Calculated properties

PBEsol+D3(BJ) predicts that chalcopyrite AgAlS2 (I-42d) (+2.4% biaxial strain in the (001) plane) has a theoretical bandgap of 2.05 eV. In experiments on unstrained AgAlS2 (I-42d), the band gap is 3.13 eV (single crystal, room-temperature gap).
PET-OMat-S (machine-learned potential) predicts that HfMoV4 (F-43m) has a bulk elastic modulus of 162 GPa.